## orthorhombic SiSe2, -1.5% biaxial strain in the (001) plane
PBEsol+D3 results
remark: doubtful: it relaxed to a cell whose proportions differ from the given one's by over 8%
calculated smallest direct gap: 1.633 eV

## tetragonal NbScO4 (P-4m2), at 4 GPa
GW (G0W0@PBE) results
calculated smallest direct gap: 3.268 eV
experimental value: NbScO4 (monoclinic wolframite-type, P2/c) at ambient pressure: band gap 4.8 eV (powder, UV-vis diffuse reflectance)

## antifluorite SnMg2
r2SCAN+D3(BJ) results
calculated smallest direct gap: 2.109 eV
experimental value: smallest direct gap 1.2 eV

## tetragonal Zr2PbBaO6 (P4/mmm), -4.5% uniaxial strain along [110]
PBE0@PBE results
calculated smallest direct gap: 5.511 eV

## tetragonal SnHfTe4 (I-4), +2.4% biaxial strain in the (001) plane
SCAN results
calculated smallest direct gap: 0.795 eV

## trigonal ordered Hf0.8Zr0.2Se2 (P-3m1), +2.4% biaxial strain in the (0001) plane
DFT-LDA results
calculated smallest direct gap: 0.759 eV

## Sb2S3 (R-3m), +1.5% biaxial strain in the (0001) plane, other dimensions held
HSE06 hybrid DFT results
calculated smallest direct gap: 0.618 eV
experimental value: unstrained Sb2S3 (Pnma): smallest direct gap 1.72 eV (single crystal, direct, optical absorption)

## trigonal Al2Ga3InN6 (P3m1), +1.5% biaxial strain in the (0001) plane
PBE0@PBE results
calculated smallest direct gap: 2.862 eV

## trigonal ZrSe2 (P-3m1)
HSE06 hybrid DFT results
calculated smallest direct gap: 1.654 eV
experimental value: smallest direct gap 1.61 eV

## InGa3Te4 (P3m1)
DFT (PBEsol) results
remark: doubtful: the gap is so narrow that the bands may be crossed or inverted
calculated smallest direct gap: 0.181 eV

## Ag3BrI2 (P-3m1)
HSE06 hybrid DFT results
calculated smallest direct gap: 1.577 eV

## orthorhombic PtCs2I3F3 (Fmm2)
PBE0 results
calculated smallest direct gap: 2.267 eV

## SnGeTe2 (R-3m)
PBE0 results
calculated smallest direct gap: 1.049 eV

## rhombohedral Al2SbBi (R3m)
DFT (PBEsol) results
calculated smallest direct gap: 0.412 eV

## rhombohedral ordered BiAl0.5Ga0.5O3 (R-3), at 15 GPa
HSE06@PBE results
calculated smallest direct gap: 3.762 eV

## rhombohedral GaInO3 (R-3), at 8 GPa
HSE06@PBE results
calculated smallest direct gap: 3.822 eV
experimental value: GaInO3 (β-Ga2O3 type, C2/m) at ambient pressure: band gap 3.3 eV (approximate)

## monoclinic ordered Ga0.75Al0.25N (C2/m), on the lattice of Sc3AlN4
HSE06 hybrid DFT results
calculated smallest direct gap: 1.480 eV
experimental value: Ga0.75Al0.25N (alloy, P63mc): band gap 3.95 eV (film, 106 nm, 300 K, spectroscopic ellipsometry)

## orthorhombic SnPbO3 (Amm2)
GW (G0W0@PBE) results
calculated smallest direct gap: 3.625 eV
experimental value: SnPbO3 (Fd-3m): band gap 2.8 eV (powder, UV-vis diffuse reflectance)

## cubic AlN (Fm-3m)
DFT (PBE) results
calculated smallest direct gap: 5.676 eV
experimental value: AlN (F-43m): smallest direct gap 5.93 eV (film, spectroscopic ellipsometry)

## monoclinic Al2GaLaSb4 (Cm), on the lattice of InGaAl2Sb4
r2SCAN meta-GGA results
calculated smallest direct gap: 0.742 eV

## monoclinic ordered Mg0.5Cd0.5Se0.25Te0.75 (Cm), +0.8% uniaxial strain along [001]
HSE06@PBE results
calculated smallest direct gap: 1.942 eV

## monoclinic AuInS3 (Cc), +1.5% biaxial strain in the (001) plane, other dimensions held
HSE06@PBE results
calculated smallest direct gap: 2.429 eV

## 10H-ZnS (P63mc), +1.6% biaxial strain in the (0001) plane
HSE06@PBE results
calculated smallest direct gap: 3.128 eV
experimental value: unstrained ZnS (cubic, F-43m): band gap 3.68 eV (298 K)

## YScSi2O7 (C2)
HSEsol results
calculated smallest direct gap: 6.698 eV